MoVTi3N5 (space group R3m); HSE06; computed bandgap energy 0.00 eV
chalcopyrite copper aluminium diselenide, uniaxially strained by +1% along [001]; PBEsol; hole effective mass m_h* harmonically averaged over directions 0.322 mₑ; strain energy 0.326 meV per atom; uniaxial stress (tension positive) 0.516 GPa
fluorine (space group R-3m); r2SCAN+D3(BJ) (remark: doubtful: two programs disagree under rVV10); hole effective mass m_h* harmonically averaged over directions 4.354 mₑ
Zr4NbC3N2 (space group R-3m); r2SCAN; density of states within about 0.2 eV of the Fermi energy 0.224 states/eV per atom
C10H10O4S2 (space group P-1); MGGAC (remark: doubtful); effective mass of electrons 1.74 mₑ
GaAlIn2Pt12 (space group I4/mmm); SevenNet-l3i5 (machine-learned potential); lowest ω_opt(Γ) (< 0 if imaginary) 29.58 cm⁻¹
Zn5SeTe4 (space group I-4m2); SevenNet-l3i5 (machine-learned potential); formation energy from the elements -0.52 eV per atom
Ga2AgSc2 (space group P4/mbm); SevenNet-l3i5 (machine-learned potential); VRH shear modulus G 29.21 GPa; E_Hill 78.15 GPa; elastic stiffness c11 112.5 GPa; elastic stiffness c12 60.03 GPa; elastic stiffness c13 69.51 GPa; elastic stiffness c33 98.88 GPa
Al3GaTi2 (space group R-3m); HSE06; lowest ω_opt(Γ) (< 0 if imaginary) 78.72 cm⁻¹
WK4O5 (space group I4); PBEsol; effective mass of electrons 0.72 mₑ
Ni5Pd2Fe2 (space group C2/m), +1.5% biaxial strain parallel to (010); r2SCAN; density of states within about 0.2 eV of the Fermi energy 0.677 states/eV per atom; spin polarisation in the vicinity of the Fermi level -61.10 %; largest local spin magnetic moment μ_spin 3.248 μ_B; strain energy 2.980 meV per atom; average in-plane normal stress (+ tensile, − compressive) 2.593 GPa
manganese sesquioxide (space group R-3), -1% biaxial strain parallel to (0001); r2SCAN; largest local spin magnetic moment μ_spin 4.691 μ_B [measured: unstrained Mn2O3 (Pbca): ordered moment 4.2 μB (for Mn, 2 K, neutron powder diffraction)]
chalcopyrite zinc silicon phosphide; TASK; hole effective mass m_h* harmonically averaged over directions 0.310 mₑ [measured: hole mass 0.4 m_e]
InCuSb (space group I4mm); sX-LDA; density of states within about 0.2 eV of the Fermi energy 0.315 states/eV per atom; Fermi velocity averaged over the Fermi surface 12.10 10⁵ m/s
HfTa2WC3 (space group R3m); r2SCAN; ρ_calc 14.54 g/cm³; average nearest-neighbor distance 2.194 Å; a-axis length 3.130 Å; unit cell dimension c 30.71 Å; mean bond length between the W site and its 3 nearest neighbours 2.139 Å
MnCu2Cl4 (space group I-4); HSE06; ρ_calc 3.265 g/cm³; average nearest-neighbor distance 2.356 Å; a-axis length 5.473 Å; unit cell dimension c 11.00 Å; mean bond length between the Cu site and its 4 nearest neighbours 2.352 Å
MoTa7 (space group R-3m), uniaxially strained by +2.4% along [1-100]; LDA; density of states within about 0.2 eV of the Fermi energy 1.181 states/eV per atom
IrW3 (space group Pm-3n); HSE06; formation energy from the elements 0.02 eV per atom
Co5W (space group Cmmm); HISS (remark: doubtful: the cell isn't fully relaxed); density of states within about 0.2 eV of the Fermi energy 0.336 states/eV per atom; spin polarisation in the vicinity of the Fermi level 7.63 %; largest local spin magnetic moment μ_spin 2.336 μ_B
TaSr2O4 (space group I4/mmm), uniaxially strained by +3% along [100]; MS-B86bl; volume 15.2 Å^3/atom
Sr2CuPBi (space group P2_1/m); HISS; volume 30.3 Å^3/atom
C9H3Cl2NO2S (space group C2/c); r2SCAN+D3(BJ); formation energy from the elements -0.15 eV per atom
tin (space group P4_32_12); mBJ; computed bandgap energy 0.27 eV [measured: Sn (α (gray tin)): band gap 0.0 eV]
RuPt9Mg2 (space group P4/mmm); r2SCAN+rVV10; volume 14.9 Å^3/atom
In2LaTlCl6 (space group R3); PBEsol; formation energy from the elements -1.46 eV per atom
Cu2Rh5 (space group Immm), +2.4% uniaxial deformation along [001], cell otherwise fixed; PET-OMAD-S (machine-learned potential); strain energy 8.985 meV per atom; uniaxial stress (tension positive) 8.755 GPa
AlKSe2 (space group I4/mcm), +2.4% (001) biaxial strain, out-of-plane dimension fixed; revTPSS (remark: doubtful); hole effective mass m_h* harmonically averaged over directions 1.273 mₑ
Zr4C2PSe (space group P-6m2); r2SCAN; computed bandgap energy 0.00 eV
Ta2NiCo6Si2 (space group P3m1); PBEsol+DMFT; largest persistent d-electron local moment in the paramagnet 0.324 μ_B; highest instantaneous on-site magnetic moment of the d electrons 1.459 μ_B; quasiparticle mass renormalization 1.391
CuFe2Zr3 (space group P4/mmm); SevenNet-l3i5 (machine-learned potential); elastic stiffness c44 23.13 GPa; isotropic Poisson ratio (VRH) 0.401; v_L (polycrystal) 4.766 km s⁻¹; aggregate shear-wave velocity V_S 1.940 km s⁻¹; elastic Debye temperature θ_D 255.5 K
CsPrCdSe3 (space group Cmcm), -3% biaxial strain in the (001) plane, other dimensions held; PBEsol; average nearest-neighbor distance 2.801 Å; minimum first-shell coordination distance d_min of Se 2.588 Å; longest Se–neighbour distance in the first coordination sphere 2.962 Å
VW3O8 (space group Immm), -3.6% uniaxial strain along [001], other dimensions held; r2SCAN; computed bandgap energy 0.00 eV